1. AuAgF₆ in P3, trigonal: r2SCAN atomic volume 17 Å³ per atom
2. Pt₃PbSb₂ in Cmcm, orthorhombic: SOGGA11 atomic volume 21 Å³ per atom
3. Ge8SiC7 in P3m1, at 2 GPa: rev-vdW-DF2 atomic volume 13 Å³ per atom
4. D023 MnPd₃ in I4/mmm, tetragonal, -2% equibiaxial strain in (100): r2SCAN atomic volume 15 Å³ per atom [experimental value: unstrained MnPd3 (I4/mmm): volume = 14.83 Å³/atom (diffraction)]
5. CdHgZn₄O₆ in P3m1, trigonal: r2SCAN atomic volume 13 Å³ per atom
6. Co4PtAl5 in P4/mmm, -1.6% biaxial strain in the (001) plane: r2SCAN atomic volume 12 Å³ per atom
7. V₆NO in R-3, rhombohedral: HSE06 atomic volume 11 Å³ per atom
8. cubic potassium tantalate: HSE06 atomic volume 13 Å³ per atom [experimental value: volume = 12.69 Å³/atom (298 K, diffraction)]
9. bcc lithium: HSE06 atomic volume 21 Å³ per atom [experimental value: volume = 21.61 Å³/atom (293 K, diffraction)]
10. WFeCo₆ in P4/mmm, tetragonal: PBEsol (remark: not the ground state; doubtful) atomic volume 11 Å³ per atom
11. Zn₄Cd₆SeSTe₈ in P1, triclinic, -0.5% equibiaxial strain in (001): PBEsol atomic volume 30 Å³ per atom
12. NiCo₄ in I4/mmm, tetragonal: PBEsol atomic volume 10 Å³ per atom
13. LaY₃Zn₃Ga in R-3m, rhombohedral, R-3m ordering, 50% unlike pairs: r2SCAN atomic volume 24 Å³ per atom
14. SrTiIrGa in F-43m: HSE06 atomic volume 18 Å³ per atom
15. BaNi₂Si in R3m, rhombohedral: r2SCAN atomic volume 20 Å³ per atom
16. CaLiBi in P4/nmm, tetragonal: WC atomic volume 26 Å³ per atom
17. Ag₂CuIn₂ in C2/m, monoclinic, +1.5% equibiaxial strain in (010): PET-MAD-S 1.6 (machine-learned potential) atomic volume 19 Å³ per atom
18. Ti₄CoAu₈Al₃ in P4/mmm, tetragonal, under 8 GPa: PBEsol atomic volume 15 Å³ per atom
19. BaLaCuS₃ in Cmcm, orthorhombic: r2SCAN atomic volume 25 Å³ per atom
20. WTe2 in Cmce: r2SCAN+rVV10 atomic volume 26 Å³ per atom
21. Tl2Cu2ZrSe4 in C2/m, +1% biaxial strain in the (001) plane: r2SCAN atomic volume 24 Å³ per atom
22. LaZnGeI in R-3m: r2SCAN+D3(BJ) atomic volume 29 Å³ per atom
23. Ir₃Co in I4/mmm, tetragonal, [001] axis strained uniaxially by +1%: LDA (remark: doubtful) atomic volume 13 Å³ per atom
24. HfPd8 in I4/mmm: GFN1-xTB (tight binding) atomic volume 17 Å³ per atom